First-principles data

* Al5N2As3 (space group Imm2): HSE06 frequency of the lowest Γ-point optical mode (negative values denote imaginary frequencies) 89.85 cm-1
* Ga3Al2BAs6 (space group P3m1, No. 156), under biaxial strain of +1.6% in the (0001) plane: HSE06 frequency of the lowest Γ-point optical mode (negative values denote imaginary frequencies) 44.08 cm-1
* Zr2TiGeO8 (space group C222): r2SCAN frequency of the lowest Γ-point optical mode (negative values denote imaginary frequencies) 84.60 cm-1, Tr(κL)/3 at 300 K 4.762 W/(m·K), isotropic average of the lattice thermal conductivity tensor at 300 K in the absence of isotopic disorder 4.775 W/(m·K)
* beta-SeO2, under biaxial strain of +0.8% in the (001) plane: rVV10 frequency of the lowest Γ-point optical mode (negative values denote imaginary frequencies) 24.48 cm-1
* CaYAgGa (space group F-43m, No. 216): PBEsol frequency of the lowest Γ-point optical mode (negative values denote imaginary frequencies) 77.20 cm-1, EPC constant λ 0.510, 300 K electron mean free path 4.574 nm
* Na2InGaH4 (space group Amm2), +0.8% uniaxial strain along [001]: HSE06 frequency of the lowest Γ-point optical mode (negative values denote imaginary frequencies) -44.76 cm-1
* VCu (space group P4/nmm, No. 129), under 16 GPa: CHGNet 0.3.0 (machine-learned potential) frequency of the lowest Γ-point optical mode (negative values denote imaginary frequencies) 160.7 cm-1
* TiTaMnPt (space group F-43m, No. 216): HSE06 frequency of the lowest Γ-point optical mode (negative values denote imaginary frequencies) 121.4 cm-1
* Pd2Cd5Ag (space group Cmmm): LDA frequency of the lowest Γ-point optical mode (negative values denote imaginary frequencies) 21.91 cm-1
* Ag3AuSe2 (space group R32, No. 155): PET-MAD-S 1.6 (machine-learned potential) frequency of the lowest Γ-point optical mode (negative values denote imaginary frequencies) 49.60 cm-1
* MoPt2 (space group I4/mmm): MACE-MPA-0 (machine-learned potential) frequency of the lowest Γ-point optical mode (negative values denote imaginary frequencies) 96.31 cm-1
* calcite-type MgCO3: PBEsol frequency of the lowest Γ-point optical mode (negative values denote imaginary frequencies) 213.3 cm-1, Tr(κL)/3 at 300 K 15.83 W/(m·K), in-plane (⊥ c) lattice thermal conductivity at 300 K 15.94 W/(m·K), c-axis κ_lat at 300 K 15.62 W/(m·K), isotropic average of the lattice thermal conductivity tensor at 300 K in the absence of isotopic disorder 16.17 W/(m·K) [measured: thermal conductivity 5.82 W/(m K) (magnesite, 298 K, natural), thermal conductivity 7.95 W/(m K) (polycrystal, 99% dense, 308 K, measured on a machined disk)]
* Ta2NbWRu2 (space group Cmmm, No. 65), ε = +3% along [001], all other strain components zero: PET-OMAD-S (machine-learned potential) frequency of the lowest Γ-point optical mode (negative values denote imaginary frequencies) 97.62 cm-1
* Sb3AlN3As (space group Pm, No. 6): PBEsol frequency of the lowest Γ-point optical mode (negative values denote imaginary frequencies) 42.36 cm-1
* HgZn3Se2Te2 (space group P3m1, No. 156): r2SCAN frequency of the lowest Γ-point optical mode (negative values denote imaginary frequencies) 20.94 cm-1
* Y2Se3 (space group R-3c, No. 167): PBEsol frequency of the lowest Γ-point optical mode (negative values denote imaginary frequencies) 52.32 cm-1, direction-averaged optical dielectric constant 7.443, polarization-averaged long-wavelength refractive index 2.728, birefringence n∥ − n⊥ relative to the optic axis 0.005
* Mg2SiSe4 (space group Fd-3m): r2SCAN+D3(BJ) frequency of the lowest Γ-point optical mode (negative values denote imaginary frequencies) 75.32 cm-1, birefringence n∥ − n⊥ relative to the optic axis 0.000
* ZnAt2 (space group P-3m1, No. 164): r2SCAN+D3(BJ) frequency of the lowest Γ-point optical mode (negative values denote imaginary frequencies) 38.16 cm-1
* MgNb2B6 (space group P6/mmm, No. 191): PET-OMat-S (machine-learned potential) frequency of the lowest Γ-point optical mode (negative values denote imaginary frequencies) 230.4 cm-1
* Sc3RhNi2 (space group P4/mmm, No. 123): HSE12s frequency of the lowest Γ-point optical mode (negative values denote imaginary frequencies) 91.65 cm-1
* RbHI2 (space group I4/mcm): MACE-MPA-0 (machine-learned potential) frequency of the lowest Γ-point optical mode (negative values denote imaginary frequencies) 22.67 cm-1
* Ca3Ga2O6 (space group I4/mmm, No. 139), under 6 GPa: PBEsol frequency of the lowest Γ-point optical mode (negative values denote imaginary frequencies) 89.35 cm-1, direction-averaged optical dielectric constant 4.070, polarization-averaged long-wavelength refractive index 2.017, birefringence n∥ − n⊥ relative to the optic axis -0.043
* RuPt2Au (space group P4/mmm, No. 123): PBEsol frequency of the lowest Γ-point optical mode (negative values denote imaginary frequencies) 67.38 cm-1, phonon resistivity ρph perpendicular to c at T = 300 K 11.66 μΩ cm, phonon-limited resistivity along the c axis at 300 K 16.63 μΩ cm, EPC constant λ 0.386, 300 K electron mean free path 6.302 nm
* ZnRh2In (space group Fm-3m): SG4 frequency of the lowest Γ-point optical mode (negative values denote imaginary frequencies) 172.3 cm-1